DFT results

Measurements on GaTe (C2/m) find a band gap of 1.67 eV (nanostructure, 4 layers, room-temperature photoluminescence peak). Calculations on a sheet of GaTe (R3m) (2 layers) with HSE06@PBE yield a calculated energy gap of 1.4 eV.
Calculations on the (11-20) surface of YAlO3 (R-3c) (10.6 Å film) with HSE06@PBE yield a calculated energy gap of 5.6 eV.